[SevenNet-0+D3(BJ) (machine-learned potential)] cubic ordered Mg₀.₅Cd₀.₅Ga₂O₄ [F4̄3m], ε_biax = +2% in the (001) plane, all other strains zero: energy relative to the unstrained structure = 9.429 meV atom⁻¹, average in-plane normal stress (+ tensile, − compressive) = 6.422 GPa
[MACE-MPA-0 (machine-learned potential)] tetragonal PbGeO₂Te [I4mm]: elastic tensor component C11 = 49.92 GPa, elastic tensor component C12 = 91.92 GPa, elastic tensor component C13 = 17.27 GPa, elastic tensor component C33 = 74.30 GPa, elastic tensor component C44 = 11.59 GPa
[PBE+D3(BJ)] hexagonal SbVAs₂Cl₂ [P6̄m2] (remark: doubtful): density of states within about 0.2 eV of the Fermi energy = 0.322 states/eV per atom, degree of spin polarisation around E_F = 21.93 %
[DFT-PBE] tetragonal ZrVC₂ [P4/mmm]: volume per atom = 11.2 Å³/atom
[HSE06+D3(BJ)] Rb6BiAs [P4/mmm], at 6 GPa: calculated min. direct gap = 1.617 eV
[CHGNet 0.3.0 (machine-learned potential)] trigonal BaSb₂O₆ [P3̄1m], (0001) biaxial strain, ε = +2.4%: lowest optical phonon frequency at Γ (imaginary shown as negative) = 78.64 1/cm
[DFT-PBE] trigonal Ga₂NP [P3m1]: density of states within about 0.2 eV of the Fermi energy = 0.079 states/eV per atom
[MACE-MPA-0 (machine-learned potential)] orthorhombic BaTiS₃ [Amm2]: volume per atom = 22.9 Å³/atom; vs experimental value: BaTiS3 (P63/mmc): volume = 22.92 Å³/atom (diffraction)
[PET-OMat-S (machine-learned potential)] monoclinic GeSi₂O₆ [C2], strained +4.5% in shear between [010] and [100]: energy relative to the unstrained structure = 2.623 meV atom⁻¹, shear stress = 1.388 GPa
[DFT-PBE] zinc blende GaP [F4̄3m]: isotropic shear modulus μ (Hill approximation) = 51.20 GPa, Young's modulus E in the Hill approximation = 125.6 GPa, E − E_WZ = -9.40 meV atom⁻¹, Poisson's ratio ν_H in the Hill approximation = 0.227, Vickers hardness (empirical model) = 7.732 GPa; vs experimental value: shear modulus = 56 GPa (polycrystal, 298 K), Young's modulus = 140 GPa, Poisson's ratio = 0.31 (single crystal), Knoop hardness = 8.24 GPa
[DFT-PBE] LiAg2Al [Pm-3m] (remark: doubtful): density of states within about 0.4 eV of the Fermi energy = 0.305 states/eV per atom, ΔE relative to the Fm3̄m configuration = 60.98 meV atom⁻¹
[Stillinger-Weber (force field)] trigonal CdZn₅SeTe₅ [P3m1]: volume per atom = 28.2 Å³/atom
[DFT-PBEsol] trigonal ordered Sn₁.₅Ge₀.₅C [P3m1]: volume per atom = 19.3 Å³/atom
[DFT-PBEsol] corundum-type Ti2O3 [R-3c]: unit cell dimension a = 5.043 Å, cell length c = 13.88 Å, mass per unit volume = 4.683 g/cm3, mean nearest-neighbor separation = 2.000 Å, minimum distance from Ti to its nearest neighbors = 2.000 Å, longest Ti bond length in the first coordination shell = 2.056 Å; vs experimental value: a = 5.148, c = 13.63 Å (corundum type), density = 4.486 g/cm³ (298 K)
[DFT-PBE] Sc2Sb2SeS2Te3, sheet: harmonic average of the effective mass of holes over crystal directions = 0.641 m_e
[vdW-DF-cx] trigonal TiMoS₂Se₂ [P3m1], -0.5% uniaxial deformation along [11̄00] (remark: doubtful): density of states within about 0.2 eV of the Fermi energy = 0.212 states/eV per atom
[r2SCAN+D3(BJ)-ATM] rhombohedral Al₂NP [R3m], +1.6% uniaxial deformation along [11̄00]: energy relative to the unstrained structure = 2.040 meV atom⁻¹, uniaxial stress (tension positive) = 2.769 GPa
[WC] cubic Co₃O₄ [Fd3̄m]: maximum atom-resolved spin moment = 2.224 Bohr magnetons; vs experimental value: ordered moment = 3.25 μB (for Co, 4.2 K, Co2+ site)
[DFT-PBEsol] MoO₃, nanosheet, isotropic in-plane strain of +0.75%: ionization potential (IP) = 8.51 eV
[DFT (LDA)] rhombohedral ScAlO₃ [R3̄]: CBM effective mass = 2.49 m_e
[DFT-r2SCAN] trigonal Mg₃S₂Se [P3m1]: E_form = -1.59 eV/atom
[DFT-PBE] hexagonal ordered Ta₀.₂₅Nb₀.₇₅N [P6̄m2] (remark: doubtful: it includes the strain energy of another functional's geometry): E_form = -1.12 eV/atom
[Stillinger-Weber (force field)] CdZn4S5 [R3m], +4.5% shear strain between [0001] and [1-100]: energy relative to the unstrained structure = 3.520 meV atom⁻¹, shear stress = 1.272 GPa
[mBJ] chalcopyrite CuGaSe2 [I-42d], +1.2% biaxial strain in the (001) plane: calculated min. direct gap = 0.976 eV; vs experimental value: unstrained CuGaSe2 (I-42d): band gap = 1.69 eV (single crystal)